Simulation summary

formula & symmetry & system & functional & remark & result & measured \\
\hline
tetragonal MgTl2SiS4 & I-42m, #121 & - & GGA-PBEsol & - & formation energy -0.78 eV/atom & - \\
cubic ZrRhCo4 & F-43m, #216 & - & r²SCAN & - & density 9.214 g/cm³; mean distance to the nearest neighbour 2.529 Å; lattice constant a 6.767 Å; mean distance from the Zr site to its 16 nearest neighbours 2.837 Å & - \\
monoclinic ordered In0.25Ga0.75P0.5Sb0.5 & Pm, #6 & under uniaxial strain of -4.5% in the [100] direction & PBEsol+D3(BJ) & - & density of states within about 0.2 eV of the Fermi level 0.069 states/eV per atom & - \\
hexagonal CaZn2O3 & P6_3mc, #186 & - & GGA-PBEsol & - & hole mass (harmonic mean over directions) 1.030 m_e; shear modulus (Hill average) 22.83 GPa; Young's modulus (Hill average) 64.12 GPa; elastic constant C11 155.7 GPa; elastic constant C12 89.80 GPa & - \\
orthorhombic LaYRhGe & Amm2, #38 & - & MS-B86bl & - & density of states within about 0.2 eV of the Fermi level 0.680 states/eV per atom; mean Fermi velocity 3.124 10⁵ m/s & - \\
rhombohedral KRhTe2 & R-3m, #166 & - & LAK & - & volume 29.5 Å³/atom & - \\
HP3-SiS2 & - & - & PBE0-1/3 & - & computed smallest direct gap 5.662 eV & - \\
tetragonal NbTaSi & I4/mmm, #139 & - & r²SCAN+SOC & - & density of states within about 0.4 eV of the Fermi level 0.498 states/eV per atom & - \\
rhombohedral ordered CdPbSe0.5Te1.5 & R3m, #160 & - & r²SCAN & - & hole mass (harmonic mean over directions) 0.721 m_e & - \\
tetragonal Ba2OPo & P4/nmm, #129 & - & r²SCAN+D4 & - & static dielectric constant 16.1 & - \\
monoclinic Ba4PdP & P2/m, #10 & - & optB88-vdW & - & density of states within about 0.4 eV of the Fermi level 0.772 states/eV per atom & - \\
cubic HfNiCuAl & F-43m, #216 & - & GGA-PBEsol & - & computed band gap 0.00 eV & - \\
trigonal Zn6SSeTe4 & P3m1, #156 & - & BEEF-vdW & doubtful: it includes the strain energy of another functional's geometry & formation energy -0.52 eV/atom & - \\
orthorhombic K3AlP2 & Ibam, #72 & +1.6% biaxial strain parallel to (001) & r²SCAN & - & volume 29.6 Å³/atom & unstrained K3AlP2 (P-1): volume = 29.67 Å³/atom (diffraction) \\
monoclinic ScTaO4 & C2/c, #15 & -1.2% biaxial strain parallel to (001) & r²SCAN & - & volume 10.9 Å³/atom & - \\
rhombohedral Ga2Al2BAs5 & R3m, #160 & +1% biaxial strain parallel to (10-10) & PET-OMat-S+D3(BJ) (machine-learned potential) & - & energy relative to the unstrained cell 2.030 meV/atom; mean in-plane stress, positive in tension 1.542 GPa & - \\
orthorhombic Zr3Ru & Immm, #71 & - & MS-PBEl & - & density of states within about 0.2 eV of the Fermi level 0.965 states/eV per atom; mean Fermi velocity 3.415 10⁵ m/s & - \\
tetragonal Y3GaAlN5 & I4mm, #107 & - & r²SCAN & - & formation energy -1.22 eV/atom & - \\
tetragonal Li3SbTe4 & I-42m, #121 & - & r²SCAN & without LO-TO splitting & highest zone-center phonon frequency 339 cm-1 & - \\
WZ InAs & - & uniaxial [0001] strain of +1.6%, laterally clamped & GGA-PBEsol & without LO-TO splitting & highest zone-center phonon frequency 207 cm-1 & InAs (P63mc): highest zone-centre phonon = 217.2 cm⁻¹ (nanostructure, 78 K, Raman scattering) \\
orthorhombic ordered BaZn0.5Cd1.5Ge2 & C222, #21 & - & PET-MAD-S 1.6 (machine-learned potential) & - & bulk modulus 49 GPa & - \\
hexagonal NaAgTe & P6_3/mmc, #194 & - & DFT-LDA & doubtful: the gap is so narrow that the bands may be crossed or inverted & computed band gap 0.03 eV & - \\
Ti4PtLi & P4/mmm & -0.8% biaxial strain in the (110) plane & PET-OMat-S (machine-learned potential) & - & lowest optical phonon at the zone centre (negative if imaginary) 103.2 cm⁻¹ & - \\
trigonal ordered MoS0.5Te1.5 & P-3m1, #164 & - & r²SCAN+rVV10 & - & formation energy -0.44 eV/atom & - \\